Calculated properties

HfTi3O8 (P-4m2) by GW (G0W0@PBE) -> theoretical smallest valence-to-conduction band gap at the same k-point 3.775 eV
In2AlSbAs2 (I-4m2), -1% (001) biaxial strain by PBE0 -> theoretical smallest valence-to-conduction band gap at the same k-point 1.020 eV
B3 zinc oxide, uniaxial strain ∥ [111]: +3%, transverse dimensions constant by HSE06@PBE -> theoretical smallest valence-to-conduction band gap at the same k-point 2.336 eV [observed: unstrained ZnO (zinc blende, F-43m): band gap = 3.27 eV]
Al5P2As3 (Imm2), on the lattice of Ga5P2As3 by r²SCAN -> theoretical smallest valence-to-conduction band gap at the same k-point 1.778 eV
K2PbSnO3 (C2), +1% (001) biaxial strain by GGA-PBEsol -> theoretical smallest valence-to-conduction band gap at the same k-point 1.194 eV
zinc-blende BP (F-43m) by HSE06@PBE -> theoretical smallest valence-to-conduction band gap at the same k-point 4.296 eV [observed: BP (F-43m): smallest direct gap = 4.25 eV (film, photo- and electroreflectance)]
stannite-type silver zinc tin sulfide, +1.6% (100) biaxial strain by HSE06@PBE -> theoretical smallest valence-to-conduction band gap at the same k-point 1.188 eV
titanium dioxide (TiO2) (P3221), uniaxial [1-100] strain of +0.8% by GLLB-SC -> theoretical smallest valence-to-conduction band gap at the same k-point 5.919 eV [observed: unstrained TiO2 (anatase, I41/amd): smallest direct gap = 3.5 eV]
lead metasilicate (PbSiO3) (Pm-3m), using the PbGeO3 cell parameters by r²SCAN -> theoretical smallest valence-to-conduction band gap at the same k-point 3.035 eV
Si2GeO6 (C2) by LDA -> theoretical smallest valence-to-conduction band gap at the same k-point 4.790 eV
alpha-cristobalite germanium dioxide by rVV10 -> theoretical smallest valence-to-conduction band gap at the same k-point 2.899 eV [observed: GeO2 (rutile, P42/mnm): band gap = 4.6 eV (single crystal, spectroscopic ellipsometry)]
CaTiO2Cl2 (Pmm2) by PBEsol0 -> theoretical smallest valence-to-conduction band gap at the same k-point 3.487 eV
NaLaHf2O6 (Amm2) by SCAN -> theoretical smallest valence-to-conduction band gap at the same k-point 4.530 eV
Li2AsPS6 (Cm), +2% (100) biaxial strain by HSE06@PBE -> theoretical smallest valence-to-conduction band gap at the same k-point 2.867 eV
K4ZnCSe (R3m), -3% (0001) biaxial strain by LDA (remark: doubtful: the gap is so narrow that the bands may be crossed or inverted) -> theoretical smallest valence-to-conduction band gap at the same k-point 0.385 eV
rhombohedral tungsten disulfide by LDA -> theoretical smallest valence-to-conduction band gap at the same k-point 1.970 eV [observed: smallest direct gap = 2.06 eV (3R, 77 K, A exciton transition energy, exciton binding not added)]
Ca2OF2 (Cmmm) by GGA-PBE -> theoretical smallest valence-to-conduction band gap at the same k-point 3.394 eV
Zr2N2S (P63/mmc), uniaxial [1-100] strain of -3% by HSE06@PBE -> theoretical smallest valence-to-conduction band gap at the same k-point 2.917 eV
ZrSi3O8 (P3), uniaxial [0001] strain of +0.8% by HSE06@PBE -> theoretical smallest valence-to-conduction band gap at the same k-point 6.771 eV
TiSSe, sheet, +3% uniaxial strain in its plane, at right angles to a shortest lattice vector by GFN1-xTB (tight binding) (remark: doubtful: the gap is so narrow that the bands may be crossed or inverted) -> theoretical smallest valence-to-conduction band gap at the same k-point 0.038 eV
ordered SnSe1.25S0.75 (Cm), uniaxial [001] strain of +4.5% by LDA -> theoretical smallest valence-to-conduction band gap at the same k-point 0.710 eV
ordered MoS1.5Se0.5 (P3m1) by PW91 -> theoretical smallest valence-to-conduction band gap at the same k-point 1.314 eV
La2AlTaO7 (Cmmm) by HSE -> theoretical smallest valence-to-conduction band gap at the same k-point 2.012 eV
AlIn2N3 (P-3m1) by LDA -> theoretical smallest valence-to-conduction band gap at the same k-point 0.966 eV
ordered ZrTe0.5SSe0.5, 2D slab, using the Sn2TeS2Se cell parameters by HSE (remark: doubtful: the step to a band edge, which was taken from another method's bands, may not hold here) -> theoretical smallest valence-to-conduction band gap at the same k-point 0.675 eV
ordered SrZr0.5Ti0.5O3 (P4/mmm), using the Ba2ZrTiO6 cell parameters by HSE -> theoretical smallest valence-to-conduction band gap at the same k-point 3.497 eV
ordered Hg0.5Zn0.5S (P3m1), using the HgZnSe2 cell parameters by HSE -> theoretical smallest valence-to-conduction band gap at the same k-point 1.003 eV
gallium telluride (GaTe), 2D slab, +3% in-plane uniaxial strain perpendicular to the shortest lattice vector, other dimensions fixed by HSE -> theoretical smallest valence-to-conduction band gap at the same k-point 2.405 eV
BiSb3Se4Te2 (Pm), biaxially strained by +3% in the (001) plane, cell otherwise fixed by PBE+D3(BJ) -> theoretical smallest valence-to-conduction band gap at the same k-point 0.309 eV
HfSSe, 2D slab by GGA-PBEsol -> theoretical smallest valence-to-conduction band gap at the same k-point 0.715 eV
B2NP (P-6m2) by HSE -> theoretical smallest valence-to-conduction band gap at the same k-point 0.799 eV
CSi5N8 (R-3m) by r²SCAN (remark: doubtful: the gap is so narrow that the bands may be crossed or inverted) -> theoretical smallest valence-to-conduction band gap at the same k-point 0.068 eV